First-principles data

1. cubic intermetallic Mg2NiCu [Fm-3m, no. 225]: vdW-DF2 calculated E_gap 0.00 eV
2. triclinic ScInCu2Se3S [P1, no. 1]: HSE12s calculated E_gap 2.16 eV
3. orthorhombic CdCu2GeSe2Te2 [Fmm2, no. 42]: HSE06 calculated E_gap 0.58 eV
4. gamma-TiAl [P4/mmm]: HSEsol calculated E_gap 0.00 eV; vs experiment: TiAl (phase not stated): band gap = 0 eV (metallic, no gap)
5. tetragonal Al2TeSe4 [I4/m, no. 87]: HSE06 calculated E_gap 2.13 eV
6. InGaN2 [P-4m2], at 15 GPa: GGA-PBEsol calculated E_gap 0.59 eV; vs experiment: In0.5Ga0.5N (alloy, wurtzite, P63mc): band gap = 1.75 eV (film, 295 K, optical absorption)
7. rhombohedral lanthanum gallate: GGA-PBEsol calculated E_gap 3.69 eV; vs experiment: LaGaO3 (orthorhombic perovskite, Pnma): band gap = 4.4 eV
8. orthorhombic CdSiPBi [I212121, no. 24], -1.2% uniaxial strain along [010]: HSE06 calculated E_gap 0.41 eV
9. Bi2WO6 [Aea2], -0.75% uniaxial strain along [010]: GW (G₀W₀@HSE06) calculated E_gap 3.73 eV
10. rhombohedral SnCd4Se2Te3 [R3m, no. 160]: LAK calculated E_gap 0.00 eV
11. monoclinic intermetallic Au2Al [P21/m, no. 11]: r²SCAN calculated E_gap 0.00 eV; vs experiment: Au2Al (phase not stated): band gap = 0 eV (metallic, no gap)
12. monoclinic PoSe2 [C2/m, no. 12]: HSE06+D3(BJ) calculated E_gap 0.89 eV